Formula & Space group & System & Theory & Remark & Computed band gap [eV] & experimental value \\
\hline
Au4CuIn2Sn & Pmm2 & at 4 GPa & DFT-PBEsol & - & 0.0 & - \\
Sc$_{2}$Se$_{2}$Te & - & sheet, strained -1.5% along both in-plane axes & HSE03 & - & 0.9 & - \\
ordered Hf$_{0.5}$Zr$_{0.5}$N & P4/mmm & -1% uniaxial strain parallel to [110] & BLYP & - & 0.0 & - \\
Ca2ScAsO6 & I4/m & - & DFT-PBEsol & - & 3.3 & - \\
MgS & P63mc & -1% uniaxial strain along [1-100] & HSE06@PBE & - & 4.4 & - \\
HfSnS$_{2}$Se$_{2}$ & Cm & +2.4% (001) biaxial strain, out-of-plane dimension fixed & DFT-PBE & - & 0.0 & - \\
Mn$_{2}$AsPS$_{6}$ & - & sheet & DFT-HSE06 & - & 0.0 & - \\
Fe$_{2}$CoNi & P4/mmm & biaxial ε$_{∥}$ = -1%, (001) plane & DFT (LDA) & - & 0.0 & - \\
ordered Ge$_{0.125}$Si$_{0.875}$ & Pmm2 & under +4.5% shear between [100] and [010] & GFN1-xTB (tight binding) & - & 0.2 & - \\
ordered Ge$_{1.5}$Si$_{1.5}$N$_{4}$ & P$\bar{6}$ & biaxial ε$_{∥}$ = -1.2%, (0001) plane & DFT-HSE06 & - & 4.9 & - \\
NbW$_{3}$Se$_{8}$ & Pmm2 & biaxial ε$_{∥}$ = -2%, (010) plane & PBE+D3(BJ) & - & 0.0 & - \\
ordered Mg$_{0.5}$Hg$_{0.5}$Cl$_{2}$ & - & sheet & DFT-PBE & - & 2.6 & - \\
NiAs-type CrTe & P6$_{3}$/mmc & +2% uniaxial strain parallel to [11$\bar{2}$0] & DFT-HSE06 & - & 0.0 & unstrained CrTe (B8_1 (NiAs type), P63/mmc): band gap 0 eV (metallic, no gap) \\
Ba2TiZrO6 & P4/mmm & - & DFT-PBEsol & - & 2.3 & Ba2TiZrO6 (alloy, Pm-3m): band gap 3.3 eV (diffuse reflectance) \\
NiCuZn$_{2}$ & Pmmm & - & DFT-r2SCAN & - & 0.0 & - \\
Sr₂HfRuO₆ & I4/m, #87 & (100) biaxial strain, ε = +2% & RPBE & - & 0.0 & - \\
FePb2TaO6 & Fm-3m & - & DFT-PBE & not the ground state & 0.3 & - \\
Ni$_{4}$TiGeO$_{8}$ & F$\bar{4}$3m & - & RPBE & not the ground state & 0.8 & - \\
B4 ZnO & - & biaxial ε$_{∥}$ = -1.5%, (0001) plane & B3LYP & - & 2.9 & unstrained ZnO (P63mc): band gap 3.2 eV (bulk) \\
WMoS$_{3}$Te & P2$_{1}$/m & - & DFT-r2SCAN & - & 0.7 & - \\
NaSbSTe & Pmm2 & at 6 GPa & PBE+D3(BJ) & - & 0.0 & - \\
SnI$_{4}$ & P$\bar{4}$3m & - & DFT-HSE06 & - & 1.8 & SnI4 (Pa-3): optical gap 2.6 eV (film, UV-vis absorption) \\
Cd$_{2}$ZnSeTe$_{2}$ & Imm2 & under +4.5% shear between [010] and [001] & DFT (LDA) & - & 0.5 & - \\
BiScSe$_{2}$Te & R3m & - & DFT-HSE06 & - & 1.7 & - \\
Li$_{2}$TaNbO$_{6}$ & Amm2 & +1.5% (100) biaxial strain, out-of-plane dimension fixed & HSE06@PBE & - & 5.4 & - \\
ZrVCSi & R3m & on the lattice of ZrTaCSi & DFT-r2SCAN & - & 0.0 & - \\
ReMoS$_{2}$Te$_{2}$ & P3m1 & biaxial ε$_{∥}$ = +2%, (0001) plane & DFT (LDA) & - & 0.0 & - \\
Tl$_{4}$Ga$_{4}$SSe$_{7}$ & Pm & biaxial ε$_{∥}$ = +2%, (001) plane & r2SCAN+rVV10 & doubtful: so small a gap may close between the k-points & 0.0 & - \\
Cs$_{2}$AlGaS$_{4}$ & C2 & biaxial ε$_{∥}$ = +1.2%, (001) plane & DFT-PBEsol & - & 3.1 & - \\
BaSrF4 & P4/mmm & - & mBJ & - & 9.6 & - \\
YTe & P$\bar{6}$m2 & biaxial ε$_{∥}$ = +1.5%, (0001) plane & DFT-PBE & - & 0.0 & unstrained YTe (Fm-3m): band gap 0 eV (a metal, no gap) \\
V2O5 & - & sheet, +3% uniaxial strain along a shortest lattice vector & DFT-HSE06 & - & 3.5 & - \\